First-principles data

| Formula | Space group | Case | Method | Remark | Result | measured |
|---|---|---|---|---|---|---|
| ordered TiSnTe0.5S1.5Se2 | P1 | - | optB86b-vdW | doubtful: it includes the strain energy of another functional's geometry | ΔE_mix vs. C2 TiSnS2Se2 and C2 TiSnTe2Se2 3.206 meV per atom | - |
| At2Cl | C2 | - | LDA | doubtful | hole effective mass (harmonic mean over directions) 1.218 m_e | - |
| CuSiO3 | Pmma | +1% biaxial strain in the (001) plane | r2SCAN-L | not the ground state | largest local spin magnetic moment μ_spin 0.669 μB | - |
| Ca2RuZnO6 | I4/m | - | r2SCAN | - | average volume per atom 11.4 Å³ per atom | - |
| ZrNi2Si2 (zirconium nickel silicide) | I4/mmm | -1.5% biaxial strain in the (110) plane | HSE12s | - | theoretical energy gap 0.00 eV | - |
| TiMo2TaSi4 (titanium molybdenum tantalum silicide) | Pmm2 | +1.5% uniaxial strain along [010] | r2SCAN | - | N(E) within ~0.2 eV of EF 0.435 states/eV per atom; E_strained − E_unstrained 2.693 meV per atom; uniaxial stress σ (positive in tension) 3.780 GPa | - |
| intermetallic V5Mg | Cmmm | - | r2SCAN | - | lowest zone-center optical phonon frequency (negative if imaginary) 127.7 cm-1 | - |
| intermetallic Sc2NiGa3 | P3m1 | - | r2SCAN+rVV10 | - | enthalpy of formation -0.68 eV per atom | - |
| Mo3S3Se2Te | Cm | - | MACE-MPA-0+D3(BJ) (machine-learned potential) | - | average volume per atom 19.8 Å³ per atom | - |
| Sr2OI2 | Ibam | +1% biaxial strain in the (100) plane | r2SCAN+D4 | - | static k value 9.8 | - |
| KIrSe2 (potassium iridium selenide) | P-3m1 | - | PBEsol | - | elastic stiffness constant C13 34.58 GPa; elastic stiffness constant C33 85.44 GPa; elastic stiffness constant C44 27.96 GPa; Poisson's ratio νH in the Hill approximation 0.270; longitudinal sound velocity vl (polycrystalline) 3.920 km s⁻¹; vt (polycrystal) 2.201 km s⁻¹ | - |
| Mo3SnS7Te | P3m1 | - | r2SCAN+D3(BJ) | - | lowest zone-center optical phonon frequency (negative if imaginary) 16.13 cm-1 | - |
| Ba3MgO (barium magnesium oxide) | Pm-3m | - | AM05 | - | enthalpy of formation -1.09 eV per atom | - |
| CaMg5P4 (calcium magnesium phosphide) | P-3m1 | +2.4% biaxial strain in the (0001) plane, other dimensions held | PBEsol | - | theoretical min. direct gap 1.597 eV | - |
| 4H-Ge | - | -1.6% uniaxial strain along [11-20] | GW (G₀W₀@HSE06) | - | theoretical energy gap 0.80 eV | - |
| KCa2Cd2As3 (potassium calcium cadmium arsenide) | R-3m | - | SevenNet-l3i5 (machine-learned potential) | - | elastic stiffness constant C44 12.40 GPa; Poisson's ratio νH in the Hill approximation 0.247; longitudinal sound velocity vl (polycrystalline) 3.537 km s⁻¹; vt (polycrystal) 2.050 km s⁻¹; Debye temperature from elastic constants 217.7 K | - |
| 1T-NbTe2 | P-3m1 | at 0.5 GPa | optB88-vdW | - | average volume per atom 28.2 Å³ per atom | NbTe2 (C2/m) at ambient pressure: volume 26.20 Å³/atom (diffraction) |
| ordered Ba0.25Sr0.75Si2 | R32 | - | r2SCAN | - | compression modulus 61 GPa | - |
| zinc-blende BAs | - | - | HSE06 | - | theoretical min. direct gap 4.145 eV | smallest direct gap 4.12 eV (zinc blende, 300 K, spectroscopic ellipsometry) |
| Bi2S2Se | Immm | - | PET-OMat-S+D3(BJ) (machine-learned potential) | - | GH 14.02 GPa; Young's modulus E in the Hill approximation 37.23 GPa; Poisson's ratio νH in the Hill approximation 0.328; longitudinal sound velocity vl (polycrystalline) 2.937 km s⁻¹; vt (polycrystal) 1.486 km s⁻¹; Debye temperature from elastic constants 160.8 K | - |
| Ba3SrCa2F6 (barium strontium calcium fluoride) | C2/m | - | BLYP | - | highest zone-center phonon frequency of the computed cell 295.8 cm-1; ΔE_mix vs. R-3m BaCaF2 and R-3m BaSrF2 2.213 meV per atom | - |
| InB3N2As2 | Amm2 | - | GFN1-xTB (tight binding) | doubtful: it relaxed to a cell whose proportions differ from the given one's by over 8% | N(E) within ~0.2 eV of EF 0.272 states/eV per atom | - |
| intermetallic ZrZnAl2 | P4/mmm | on the lattice of ZrAuAl2 | SCAN | doubtful | average Fermi velocity 8.198 10⁵ m/s | - |
| Ba2LaRuO6 (barium lanthanum ruthenium oxide) | P-1 | at 8 GPa | r2SCAN | not the ground state | largest local spin magnetic moment μ_spin 1.785 μB | Ba2LaRuO6 (P-1) at ambient pressure: ordered moment 1.96 μB (powder, for Ru, neutron diffraction) |